When TiO (phase not stated) is measured, the work function is 4.7 eV (photoemission spectroscopy). When a (10-11)-oriented epsilon-titanium(II) oxide surface is calculated with r²SCAN, the work function is 3.46 eV. When Cu26Na3 in P4/mmm is calculated with r²SCAN+rVV10, the theoretical density is 7.11 g/cm3, the energy above the convex hull of competing phases is 52 meV/atom, the cohesion energy is 3.77 eV/atom and the density of states at the Fermi level is 0.29 per eV per atom. When CdNi12O16H10F4 in C2/m is calculated with r²SCAN+U, the E_form is -1.35 eV/atom. When Au4Si5O12 in I-4 is calculated with HSE06, the E_form is -1.99 eV/atom. We ran r²SCAN on a dilute Cu solute in Mn5Si3-type Zr5Si3 in P63/mcm and found that its solution enthalpy ΔH_sol of copper is 0.45 eV, its solution energy of Cu referenced to its chemical potential at saturation is 0.58 eV, its ΔV per Cu atom is -0.2 Å3 and its ΔH_sol(saturation) − ΔH_sol(elemental reference) is 0.14 eV. When NaSbO2 in C2/c is calculated with HSE06, the calculated minimum direct band gap is 2.33 eV and the calculated fundamental gap including spin–orbit effects is 2.29 eV. We ran HSE06 on TiNaSe4 in P2_1/c and found that its calculated minimum direct band gap is 1.72 eV. Measurements on Zn3MgO4 (alloy, P63mc) find a band gap of 3.83 eV (film, optical absorption). When Zn3MgO4 in P-43m is calculated with HSE06, the calculated bandgap energy is 3.06 eV. We ran r²SCAN+rVV10 on Co6La2Ca3 in R-3m and found that its calculated bandgap energy is 0.00 eV. When a (112)-oriented η′-Sn5Cu6 surface is calculated with RPBE, the energy of adsorption of CO (GGA-RPBE) is -0.46 eV, the energy of adsorption of COOH (GGA-RPBE) is -0.06 eV and the DFT-RPBE adsorption energy of CO relative to that of COOH is -0.40 eV. We ran r²SCAN+rVV10 on a (100)-oriented Ag2GeTe3 surface in Cc (remark: may be polar) and found that its E_surf is 0.45 J/m^2. We ran r²SCAN on Ba3Sc2O5I2 in I4/mmm and found that its atomic volume is 21.9 Å^3/atom. We ran r²SCAN+U on a (101)-oriented Mo2ZnLi2O8 surface in P1 (on: cation) and found that its adsorption energy for H2O bound to a cationic metal or metalloid centre is -1.05 eV, its adsorption energy for NH3 bound to a cationic metal or metalloid centre is -1.47 eV and its adsorption energy difference (H2O minus NH3) at a metal or metalloid cation site is 0.43 eV. When Cu2SiTe3 in I-4m2 is calculated with r²SCAN, the atomic volume is 26.3 Å^3/atom. In the lab, CuSeO4 (Pnma) shows an ordered moment of 0.9 μB (for Cu, 7.2 K). We ran r²SCAN+U+rVV10 on cupric selenate in P-1 and found that its largest atomic magnetic moment is 0.74 μB, its spontaneous magnetization is 0.00 T and its ferromagnetic stabilization energy relative to the lowest competing magnetic order is -13 meV per magnetic atom. We ran r²SCAN on Mo2Ta2O11 in R-3m and found that its elastic shear modulus is 25 GPa and its Young's modulus is 63 GPa. We ran r²SCAN on MgCaRb2H6 in P4/mmm and found that its atomic volume is 16.0 Å^3/atom. When Al3Pt6Ge2Si in P2_1 is calculated with r²SCAN, the theoretical density is 13.16 g/cm3, the energy above the convex hull of competing phases is 166 meV/atom, the cohesion energy is 5.44 eV/atom and the density of states at the Fermi level is 0.29 per eV per atom. We ran r²SCAN on LaB2C2 in P4/mbm and found that its theoretical density is 5.27 g/cm3, its energy above the convex hull of competing phases is -87 meV/atom, its cohesion energy is 6.83 eV/atom and its density of states at the Fermi level is 0.18 per eV per atom. We ran r²SCAN+rVV10 on Bi4SrTe4 in P-3m1 and found that its elastic shear modulus is 20 GPa and its Young's modulus is 51 GPa. We ran r²SCAN on GaPdLa3 in Cmmm and found that its elastic shear modulus is 10 GPa and its Young's modulus is 29 GPa. We ran r²SCAN+rVV10 on PdSiSe3 in P4/mnc and found that its calculated minimum direct band gap is 1.29 eV. When Al7Ta6 in R-3m is calculated with r²SCAN, the theoretical density is 10.14 g/cm3, the energy above the convex hull of competing phases is 27 meV/atom, the cohesion energy is 5.91 eV/atom and the density of states at the Fermi level is 0.65 per eV per atom. When a (111)-oriented AlRu4Ti2Si surface in P4/mmm is calculated with r²SCAN, the E_surf is 2.84 J/m^2. We ran r²SCAN+rVV10 on Al2GaIr4RbGe in P4/nmm and found that its atomic volume is 17.4 Å^3/atom. We ran r²SCAN on 6H-aluminium nitride and found that its net spin moment is 0.00 μB per atom. When Mn3CoAs3 in Pnma is calculated with r²SCAN, the E_form is -0.30 eV/atom. We ran r²SCANh on ScBiSr2O6 in P2_1/c and found that its calculated minimum direct band gap is 3.71 eV, its calculated fundamental gap including spin–orbit effects is 3.67 eV, its theoretical density is 6.37 g/cm3 and its energy above the convex hull of competing phases is -60 meV/atom. When W2TiN3 in P-62c is calculated with r²SCAN, the E_form is -0.91 eV/atom. When Ta3SnS6 in P6_3/mcm is calculated with r²SCAN, the theoretical density is 6.69 g/cm3, the energy above the convex hull of competing phases is -34 meV/atom, the cohesion energy is 5.62 eV/atom and the density of states at the Fermi level is 0.25 per eV per atom. When Sn32GeS7F48 in R3 is calculated with HSE06, the calculated bandgap energy is 1.14 eV. We ran HSE06 on UTh2Sm2O10 in R-3m (remark: 4f levels left out) and found that its calculated bandgap energy is 2.94 eV.